First-principles data

Task: estimate the r2SCAN+U result for Ni5SnO10B2 (Pnma, No. 62).
Answer: E_form -1.79 eV/atom

Q: What does r²SCAN give for AlFeSr2O6 (Fm-3m, No. 225)?
A: The E_form is -2.61 eV/atom.

Q: What does r²SCAN give for AlTi12Si3C8 (P63/mmc, No. 194)?
A: The E_form is -0.92 eV/atom.

Q: What does r2SCAN+rVV10 give for InRbSb (C2/m, No. 12)?
A: The E_form is -0.51 eV/atom.

Q: What does r²SCAN give for sodium hexatitanate (C2/m, No. 12)?
A: The E_form is -3.16 eV/atom.
In experiments on Na2Ti6O13 (C2/m), the formation enthalpy is -6320 kJ/mol (powder, 298.15 K, hydrofluoric acid solution calorimetry).

Task: estimate the r²SCAN result for ZnLiKS2 (I-4m2, No. 119).
Answer: E_form -1.32 eV/atom

Task: estimate the r2SCAN+rVV10 result for Ga4Se3 (Pnnm).
Answer: E_form -0.48 eV/atom

Task: estimate the r2SCAN+rVV10 result for BiLuTe3 (R3m, No. 160).
Answer: E_form -0.89 eV/atom